{"compound": "Pd3Rh3SbBi5", "space_group": "Cm", "system": "+2.4% uniaxial strain along [010]", "method": "GGA-PBE", "lattice constant a [Å]": 13.45, "lattice constant b [Å]": 4.349, "lattice constant c [Å]": 9.161, "density [g/cm³]": 11.17, "mean distance to the nearest neighbour [Å]": 2.775, "shortest distance from Rh to its first shell of neighbours [Å]": 2.724}
{"compound": "VMo₃N₄", "space_group": "P2/m, No. 10", "method": "PET-MAD-S 1.6 (machine-learned potential)", "bulk modulus [GPa]": 286}
{"compound": "Ba₂LaNbO₆", "space_group": "Pmm2, No. 25", "method": "GGA-PBEsol", "density [g/cm³]": 5.672, "mean distance to the nearest neighbour [Å]": 2.128, "lattice constant a [Å]": 4.068, "lattice constant b [Å]": 7.949, "lattice constant c [Å]": 5.455, "mean distance from the La site to its 5 nearest neighbours [Å]": 2.313}
{"compound": "Ga2Al2Sb3As", "space_group": "Fmm2", "method": "PBE+D3(BJ)", "hole mass (harmonic mean over directions) [m_e]": 0.107}
{"compound": "TaZn₂", "space_group": "Fd-3m, No. 227", "method": "revPBE", "density of states at the Fermi level [states/eV per atom]": 0.406, "shear modulus (Hill average) [GPa]": 89.54, "Young's modulus (Hill average) [GPa]": 222.9, "elastic constant C11 [GPa]": 270.5, "elastic constant C12 [GPa]": 82.80, "elastic constant C44 [GPa]": 86.76}
{"compound": "HfMo₂SnS₈", "space_group": "C2/m, No. 12", "method": "WC", "remark": "doubtful: it includes the strain energy of another functional's geometry", "formation energy [eV/atom]": -0.77}
{"compound": "Al₄P₂AsSb", "space_group": "Pmm2, No. 25", "method": "GGA-PBEsol", "volume [Å³/atom]": 23.0}
{"compound": "BaY2MnO5", "space_group": "Immm", "method": "GGA-PBEsol", "lattice constant a [Å]": 3.755, "lattice constant b [Å]": 5.738, "lattice constant c [Å]": 11.42, "density [g/cm³]": 6.075, "mean distance to the nearest neighbour [Å]": 2.206, "shortest distance from Y to its first shell of neighbours [Å]": 2.219}
{"compound": "Ga₃AlN₄", "space_group": "Amm2, No. 38", "method": "HSE06@PBE", "calculated smallest direct gap [eV]": 3.538, "experiment": "Ga3AlN4 (alloy, P63mc): band gap = 3.95 eV (film, 106 nm, 300 K, spectroscopic ellipsometry)"}
{"compound": "CuPt-ordered GaAlAs₂", "method": "PET-OMAD-S (machine-learned potential)", "volume [Å³/atom]": 23.3}
{"compound": "Sc₂Ge₂Te₅", "space_group": "P-3m1, No. 164", "method": "LDA", "mean electron effective mass [m_e]": 0.45}
{"compound": "GeSi₃", "space_group": "P2/m, No. 10", "system": "+1.6% equibiaxial strain in (001)", "method": "Tersoff (force field)", "remark": "without LO-TO splitting", "highest zone-center phonon frequency [cm-1]": 516, "experiment": "Si0.75Ge0.25 (diamond-type random alloy, Fd-3m): highest zone-centre phonon = 502 cm⁻¹ (film, 300 K, Raman scattering)"}
{"compound": "GeHf5N8", "space_group": "F-43m", "method": "PW91", "volume [Å³/atom]": 12.8}
{"compound": "RuCo₂NiSi₈", "space_group": "R3m, No. 160", "system": "-4.5% uniaxial deformation along [11-20]", "method": "GGA-PBEsol", "calculated band gap [eV]": 0.00}
{"compound": "Ag₃Cu₃Sn₂", "space_group": "Pm, No. 6", "system": "-2% equibiaxial strain in (001)", "method": "GGA-PBEsol", "density of states within about 0.2 eV of the Fermi level [states/eV per atom]": 0.251, "energy relative to the unstrained cell [meV/atom]": 5.000, "mean in-plane stress, positive in tension [GPa]": -2.383}
{"compound": "bismuth triselenide", "system": "2D sheet", "method": "HSE06@PBE", "calculated band gap [eV]": 1.39}